RbScO2 (P63/mmc), at 3 GPa; GGA-PBEsol; volume 14 Å³/atom; vs lab value: RbScO2 (P63/mmc) at ambient pressure: volume 14.63 Å³/atom (diffraction)
Cd3BAsO3 (P63/mmc), on the lattice of Ca3BAsO3; r2SCAN50; calculated smallest direct gap 1.672 eV
ZrAuAl (P63/mmc), -1.5% uniaxial strain along [11-20]; r²SCAN; lowest optical phonon at the zone centre (negative if imaginary) -116.5 cm⁻¹
Ba2HgNi (R3m); GGA-PBEsol; elastic constant C13 8.07 GPa; elastic constant C33 19.63 GPa; elastic constant C44 4.21 GPa; Poisson's ratio (Hill average) 0.396; longitudinal speed of sound in a polycrystal 1.982 km/s; transverse speed of sound in a polycrystal 0.824 km/s
CuAu-ordered copper indium telluride; LDA (remark: doubtful: it includes the strain energy of another functional's geometry); formation energy -0.2 eV/atom; vs lab value: CuInTe2 (I-42d): formation enthalpy -107.1 kJ/mol, or -0.2775 eV/atom
L12-ordered CrPt3, (001)-plane biaxial strain: +1.5%; LDA; lowest optical phonon at the zone centre (negative if imaginary) 114.4 cm⁻¹
Al3B2As5 (Imm2), +1.5% biaxial strain in the (100) plane; HSE; lattice constant a 3.690 Å; lattice constant b 18.97 Å; lattice constant c 5.518 Å; density 4.103 g/cm³; mean distance to the nearest neighbour 2.225 Å; shortest distance from As to its first shell of neighbours 2.115 Å
ZnZr3 (P-6m2); r²SCAN; volume 22 Å³/atom
Mg6Cu2AuBi3 (Immm); LDA (remark: doubtful: it includes the strain energy of another functional's geometry); formation energy -0.1 eV/atom
Ge4TiV4Zr3 (I4mm); GGA-PBEsol; volume 16 Å³/atom
Ni3Sb (I4/mmm); LDA; density of states within about 0.4 eV of the Fermi level 0.776 states/eV per atom
AuInSc2 (P4/mmm), under 2 GPa; HSE; calculated band gap 0.0 eV
BrCl5Fr2Mn2 (Amm2); r2SCAN+rVV10 (remark: not the ground state); formation energy -2.0 eV/atom
CoGeMn2 (F-43m), uniaxial [001] strain of +0.75%; GGA-PBEsol (remark: doubtful; without LO-TO splitting); highest zone-center phonon frequency 268 cm-1
NaRhS2 (R-3m); TM; hole mass (harmonic mean over directions) 1.424 m_e
H6LiNa2Rh (P-3m1), (0001)-plane biaxial strain: +1.6%; r²SCAN; lowest optical phonon at the zone centre (negative if imaginary) 90.84 cm⁻¹